First-principles data

Crystal	Symmetry	System	Method	Remark	Result	measured
Ba2OTe	P4/nmm	-	an optimally tuned hybrid (PBE-based)	-	optimally tuned short-range exact-exchange fraction 41.3 %; WF spread Ω for the orbital used to tune the hybrid 3.46 Å²	-
BaAgP7	P-1	-	HSE06 hybrid DFT	-	computed band gap E_g 2.40 eV	-
NbI2Br3	P63/mmc	-	HSE06 hybrid DFT	-	computed band gap E_g 2.04 eV	-
CsNaCuS3	C2/m	-	r2SCAN meta-GGA	-	density 3.82 g/cm³; E_compound − E_competing phases 84 meV atom⁻¹; cohesive energy 3.18 eV/atom	-
InLaBaO4	#4	-	r2SCAN meta-GGA	-	net magnetic moment μ 0.00 μB/atom	-
calcite-type FeBO3	-	-	a study of an altermagnet's splitting in HSE06 (with r²SCAN's k-mesh correction)	-	average altermagnetic spin splitting (HSE06) 0.056 eV	-
FeNiCs2O4	#82	-	r²SCAN+U	-	E_compound − E_competing phases 32 meV atom⁻¹	-
MoNbSrBaO6	#129	-	r2SCAN meta-GGA	-	largest atomic magnetic moment 1.32 Bohr magnetons; spontaneous magnetization 0.00 T; Fermi-level spin polarization magnitude 0.0 %; energy advantage of parallel spin alignment over the best alternative arrangement -188.5 meV per magnetic atom	-
AuTeBr7	P-1	-	r²SCAN+rVV10	-	density 5.05 g/cm³; E_compound − E_competing phases 20 meV atom⁻¹; cohesive energy 2.13 eV/atom	-
BaSb2	#11	-	DFT (PBE)	-	density 5.84 g/cm³; E_compound − E_competing phases -7 meV atom⁻¹; cohesive energy 3.17 eV/atom; Fermi-level density of states 0.137 per eV per atom	-
AlInNa2Se4	#82	-	HSE06 hybrid DFT	-	computed band gap E_g 2.94 eV	-
Li2GeVO5	#129	-	r²SCAN+U	-	computed E_g^dir 2.15 eV	-
ReLaLiO5	#15	-	r2SCAN meta-GGA	-	spin polarisation of the current along its most favourable direction 0.0 %; maximum altermagnetic spin splitting 0.00 eV; mean altermagnetic band splitting 0.000 eV; energy by which the lowest altermagnetic ordering is favored over its best non-AM competitor -5.6 meV per magnetic atom	-
AlLiSeBr2	#21	-	r2SCAN meta-GGA	-	density 3.14 g/cm³; E_compound − E_competing phases 9 meV atom⁻¹; cohesive energy 3.45 eV/atom	-
VNiB	Pnma	-	r2SCAN meta-GGA	-	density 7.09 g/cm³; E_compound − E_competing phases 36 meV atom⁻¹; cohesive energy 5.75 eV/atom; Fermi-level density of states 0.19 per eV per atom	-
Er2CaSe4	#10	-	HSE06 hybrid DFT	4f levels left out	computed band gap E_g 1.87 eV	-
TaCoBa4O8	#65	-	r²SCAN+U	-	density 6.87 g/cm³; E_compound − E_competing phases -26 meV atom⁻¹	-
YAgNa2Cl6	#148	-	HSE06 hybrid DFT	-	computed E_g^dir 5.46 eV	-
Fe2O3	#15	-	DFT (PBE)	-	largest atomic magnetic moment 3.11 Bohr magnetons; spontaneous magnetization 0.00 T; energy advantage of parallel spin alignment over the best alternative arrangement -670 meV per magnetic atom	Fe2O3 (R-3c): ordered moment 4.22 μB (for Fe); Fe2O3 (γ): saturation magnetisation 0.52 T (298 K)
cuprostibite (Cu2Sb)	-	-	DFT (PBE)	-	cell volume per atom 16.6 Å3/atom	volume 16.28 Å³/atom (diffraction)
Co2H	#141	-	r2SCAN meta-GGA	-	cell volume per atom 7.7 Å3/atom	-
V2C	#60	-	DFT (PBE)	-	modulus of elasticity in shear 121 GPa; modulus of elasticity 311 GPa	-
SnKSb	#186	-	DFT (PBE)	-	density 4.09 g/cm³; E_compound − E_competing phases -41 meV atom⁻¹; cohesive energy 2.59 eV/atom	-
Be4MoNb	#216	-	r2SCAN meta-GGA	-	cell volume per atom 11.0 Å3/atom	-
SiP	#194	-	r²SCAN+rVV10	-	modulus of elasticity in shear 30.1 GPa; modulus of elasticity 72.7 GPa	-
Ni6Be3Si2	R-3m	compare: mixture	RPBE	-	V_0 (RPBE) 10.18 Å3/atom; RPBE enthalpy of formation ΔH_f at 0 K -0.457 eV/atom	-
Ni3Sr	#166	-	r2SCAN meta-GGA	-	ΔE_f 0.05 eV/atom	-
dolomite-type SrSnB2O6	-	-	DD-r²SCANH with spin-orbit coupling	-	computed band gap E_g 7.73 eV	-
RbCs3Se2	#26	-	r²SCAN+rVV10	-	density 4.28 g/cm³; E_compound − E_competing phases 2 meV atom⁻¹; cohesive energy 2.74 eV/atom	-
Cr3V6B2C7	#38	-	DFT (PBE)	-	B_0 296 GPa	-
Na7LiGe2O8	P1	-	r2SCAN meta-GGA	-	density 3.17 g/cm³; E_compound − E_competing phases 5 meV atom⁻¹; cohesive energy 4.10 eV/atom	-
pyrite-type PbO2	Pa-3	-	r2SCAN meta-GGA	-	cell volume per atom 12.9 Å3/atom	PbO2 (P42/mnm): volume 13.87 Å³/atom (diffraction)